With PET-MAD-S 1.6 (machine-learned potential), we obtain for matlockite-type BaFI in P4/nmm (uniaxial strain ε = -0.75% along [110]) a mean atomic volume of 29 A^3/atom. As measured, unstrained BaFI (P4/nmm) has a volume of 28.74 Å³/atom (diffraction).

Calculations on orthorhombic SiSe2 in Ibam (+1% biaxial strain in the (100) plane, other dimensions held) with HSE06@PBE yield a calculated energy gap of 2.6 eV. When unstrained SiSe2 (phase not stated) is measured, the band gap is 2.4 eV.

Calculations on PdCrO2 (palladium chromium oxide) in C2/m with PBEsol yield a unit cell dimension a of 4.858 Å, a b-axis lattice constant of 2.927 Å, a unit cell dimension c of 6.278 Å, a ρ of 7.306 g cm⁻³, an average nearest-neighbour interatomic distance of 1.966 Å and a conventional-cell β of 104.2 °.

Calculations on Al2AsSb in R3m ((0001) biaxial strain, ε = -0.75%) with LDA (remark: without LO-TO splitting) yield an ω_max(Γ) of 364 cm⁻¹.